| compound | space group | system | method | result | lab value |
|---|---|---|---|---|---|
| Ag2CO3 | P31c | - | DFT-HSE06 | average volume per atom 13.7 A^3/atom | Ag2CO3 (P21/m): volume = 12.57 Å³/atom (diffraction) |
| hcp Sc | P63/mmc | (10-10) surface | r2SCAN+rVV10 | E_surf 1.41 J/m2 | - |
| C14 Fe₂Ta | - | elements: metals | DFT-r2SCAN | minimum site-exchange energy of two unlike atoms 0.87 eV | - |
| (0 0 1)-oriented orthorhombic ordered W₀.₅Mo₀.₅C surface | Pmm2, orthorhombic | - | the study of adsorption in HSE06+D4 (starting from r2SCAN's structures) | adsorption energy ΔE_H calculated with HSE06+D4 -1.75 eV; adsorption energy ΔE_N calculated with HSE06+D4 -2.18 eV; HSE06+D4 adsorption energy difference (H minus N) 0.43 eV | - |